Computed values

compound & symmetry & case & lab value & functional & remark & result \\
\hline
orthorhombic Ga2S3(100) surface & Imm2, #44 & 7.3-Å-thick slab & bulk Ga2S3 (monoclinic, Cc): band gap = 3.05 eV (single crystal, 300 K, thermoreflectance) & HSE06 & - & calculated smallest direct gap 3.494 eV \\
trigonal MoSTe & P-3m1, #164 & - & - & PET-OMat-S+D3(BJ) (machine-learned potential) & - & average volume per atom 20.7 Å³/atom \\
orthorhombic In2AlAs2Sb(010) surface & Imm2, #44 & 8.7-Å-thick slab & - & HSE06 & - & E_vac − E_CBM 3.74 eV \\
monoclinic TaMoSe4 & Cm, #8 & two-dimensional crystal, 2 ML & - & PBE & - & DOS within ~0.2 eV of EF 0.581 states/eV per atom \\
orthorhombic InI(010) surface & Cmcm, #63 & 18.6-Å-thick slab & - & LDA & - & γ_surf 0.21 J m-2 \\
monoclinic ZrSiO4 & C2, #5 & Ga substituting for Si (Ga_Si), x_Ga = 16.7% & - & r2SCAN & - & cell parameter a 9.915 Å; lattice parameter b 4.133 Å; length of lattice vector c 9.841 Å; avg. dopant–NN distance (4 neighbors) 1.851 Å; relative change in volume per atom 2.826 % \\
rock-salt ZrN & Fm-3m & (110) surface, 8.1 Å film & - & PBEsol & doubtful: it includes the strain energy of another functional's geometry & γ_surf 3.04 J m-2 \\
monoclinic CdFeCl4 & C2/m, #12 & - & - & rev-vdW-DF2 & - & average volume per atom 22.8 Å³/atom \\
rhombohedral BiScO3 & R3c, #161 & - & - & PBE & - & formation enthalpy -2.40 eV per atom \\
monoclinic MoSeTe & Cm, #8 & two-dimensional crystal, 3 ML & - & PBE+D3(BJ) & - & calculated energy gap 0.41 eV \\
orthorhombic Cd4S2TeSe & Pmm2, #25 & Cl substituting for Se (Cl_Se), 1 out of 4 & - & PBEsol & - & calculated maximum gap around the Fermi energy 0.246 eV; calculated gap between the highest occupied and lowest unoccupied levels 0.000 eV \\
triclinic Zn4Si3GeN8 & P1, #1 & neutral Zn vacancy defect (Vac_Zn) (site 1 of 4), 32-atom supercell & - & r2SCAN & - & average outward displacement of the defect's nearest neighbors 0.125 Å; maximum host-atom displacement 0.201 Å \\